First-principles data

| formula | symmetry | case | method | remark | result | expt. |
|---|---|---|---|---|---|---|
| MgZn3Se4 | P-43m | - | vdW-DF3-opt2 | - | hole mass (harmonic mean over directions) 0.266 m_e; shear modulus (Hill average) 23.16 GPa; Young's modulus (Hill average) 61.27 GPa; elastic constant C11 76.49 GPa; elastic constant C12 48.06 GPa | - |
| Ag2NaLiZn2Se4 | C222 | - | optB88-vdW | - | hole mass (harmonic mean over directions) 0.786 m_e | - |
| K2ZrCl2I4 | C2/m | - | HLE16 | doubtful | hole mass (harmonic mean over directions) 1.544 m_e | - |
| SrCaNI | P63mc | - | r2SCAN+D4 | - | hole mass (harmonic mean over directions) 5.853 m_e | - |
| CsSr2SbO | P4/mmm | - | r2SCAN | doubtful: the gap is so narrow that the bands may be inverted | hole mass (harmonic mean over directions) 0.240 m_e | - |
| SrMgS2O8 | P-3m1 | - | LMBJ | doubtful | hole mass (harmonic mean over directions) 3.211 m_e | - |
| AlGaTe3 | P21/m | - | rVV10 | - | hole mass (harmonic mean over directions) 0.398 m_e | - |
| half-Heusler titanium cobalt antimonide | F-43m | +1.5% biaxial strain in the (001) plane | WC | - | hole mass (harmonic mean over directions) 0.737 m_e; energy relative to the unstrained cell 6.992 meV/atom; mean in-plane stress, positive in tension 4.541 GPa | unstrained TiCoSb (half-Heusler C1b, F-43m): hole mass = 1.9 m_e (single crystal, heavy holes, ARPES) |
| LuBiO4 | C2/c | - | BEEF-vdW | - | hole mass (harmonic mean over directions) 2.894 m_e | - |
| Zn3S2Te | P3m1 | - | GLLB-SC | - | hole mass (harmonic mean over directions) 0.284 m_e | - |
| BaAgAuF6 | C2 | - | r2SCAN+D3(BJ)-ATM | - | hole mass (harmonic mean over directions) 1.739 m_e | - |
| Na2CdSiSeTe3 | Cm | - | r2SCAN+rVV10+SOC | doubtful | hole mass (harmonic mean over directions) 0.677 m_e | - |
| Cu2MgGeS2Te2 | Fmm2 | - | HSE06 | doubtful | hole mass (harmonic mean over directions) 0.442 m_e | - |
| KSnH | Ama2 | - | MN15-L | - | hole mass (harmonic mean over directions) 0.379 m_e | - |
| MgZnGe2P4 | I-4 | - | PBEsol | - | hole mass (harmonic mean over directions) 0.227 m_e; shear modulus (Hill average) 38.55 GPa; Young's modulus (Hill average) 98.79 GPa; elastic constant C11 111.8 GPa; elastic constant C12 56.21 GPa | - |
| Ga4C2SSe | I-4 | - | r2SCAN | - | hole mass (harmonic mean over directions) 0.304 m_e | - |